## ordered Sn0.5Si0.5O2 [I-4]
PBE results
volume: 18.5 Å³ per atom

## AgBiCl6Rb2 [P4/mmm], P = 4 GPa
PET-MAD-S 1.6 (machine-learned potential) results
volume: 28.4 Å³ per atom

## ReS4Ta [P-6m2]
LDA results
volume: 17.3 Å³ per atom

## Cs3RbCl4 [Cmmm], -1% uniaxial strain along [010]
PBE results
volume: 35.4 Å³ per atom

## MgZn2O3 [Cmc21], -3% biaxial strain in the (001) plane
PBEsol results
volume: 11.5 Å³ per atom

## GaAlAs2 [P3m1]
PBE results
volume: 23.8 Å³ per atom

## alpha-Br3CsSn, -1% isotropic strain within the (110) plane
PBEsol results
volume: 38.2 Å³ per atom

## GaAlNAs [R3m], -0.75% biaxial strain in the (0001) plane
PET-OMAD-S (machine-learned potential) results
volume: 16.3 Å³ per atom

## AlLa2O6Sc [R-3], -1.6% isotropic strain within the (0001) plane
PBEsol results
volume: 11.7 Å³ per atom

## CaCu5-type LaCu5 [P6/mmm]
PBEsol results
volume: 15.1 Å³ per atom

## awaruite (FeNi3)
PET-OMat-S (machine-learned potential) results
volume: 11.0 Å³ per atom
experiment: volume = 11.14 Å³/atom (diffraction)

## ordered Si0.5Ge0.5C7 [Imm2]
PBE results
volume: 7.1 Å³ per atom

## BaFeO5Y2 [Immm]
PBEsol results
volume: 13.4 Å³ per atom

## GeS [R3m], -0.75% isotropic strain within the (0001) plane
PET-OMat-S (machine-learned potential) results
remark: doubtful: it relaxed to a cell whose proportions differ from the given one's by over 8%
volume: 21.1 Å³ per atom
experiment: unstrained GeS (Pnma): volume = 20.48 Å³/atom (diffraction)

## CMoNTi [Pm]
PBEsol results
volume: 9.8 Å³ per atom

## ordered NaBr0.75Cl0.25 [Pm-3m]
PBEsol results
volume: 24.9 Å³ per atom